Simulation summary

Within SevenNet-0 (machine-learned potential), a substitutional nitrogen impurity at the oxygen site (N_O) (site 2 of 7) in Ta3LaO9 in C2/m (site fraction 1/18) is found to have a substitution energy of 4.86 eV.
A freestanding sheet of ordered MoS1.5Te0.5 was studied in HSE06@PBE, where its theoretical band gap equals 1.97 eV.
Within PBE+U, ordered Mg0.25Zn0.75O in Pm-3m is found to have a theoretical band gap of 1.33 eV. In the lab, Mg0.25Zn0.75O (alloy, wurtzite, P63mc) shows a band gap of 3.8 eV (film, 300 K, optical absorption).
Within rev-vdW-DF2, a neutral oxygen vacancy defect (Vac_O) (site 2 of 2) in SnNiO2Cl2 in Pmm2 (24-atom simulation cell) is found to have a net spin moment of the cell of 8 μB and a largest spin moment on one atom of 1.502 μB.
A freestanding sheet of 3R-MoS2 in R3m (3-layer stack) was studied in HSE06@PBE (remark: doubtful), where its electron affinity equals 3.81 eV. As measured, MoS2 (P63/mmc) has an electron affinity of 4 eV.
Within DFT (PBE), Al3InO6 in R3 is found to have a bulk modulus of 200 GPa.
Within DFT (PBEsol), the (11-20) surface of GaAlO3 in R3m (10.8 Å film) is found to have an ionization potential of 6.82 eV.
A neutral Si-on-P antisite in pyrite-type SiP2 in Pa-3 (24-atom cell) was studied in PBEsol+D3(BJ), where its density of states within about 0.4 eV of the Fermi level equals 0.195 states/eV per atom.
The (110) facet of WGeSi in I4mm (film 4.6 angstroms in thickness) was studied in DFT (PBEsol), where its work function equals 4.56 eV.
A substitutional fluorine impurity at the oxygen site (F_O) in B1 CdO (site fraction 1/16) was studied in SevenNet-0 (machine-learned potential), where its substitution energy equals -0.81 eV.
BiPb in P4/mmm was studied in DFT (PBE), where its density of states within about 0.2 eV of the Fermi level equals 0.510 states/eV per atom and its mean Fermi velocity equals 11.52 10⁵ m/s.
A freestanding sheet of β-GaSe in P6_3/mmc (3-layer stack) was studied in r2SCAN+D3(BJ), where its ionization potential equals 5.58 eV. Experimentally, GaSe (phase not stated) has an ionisation energy of 5.4 eV.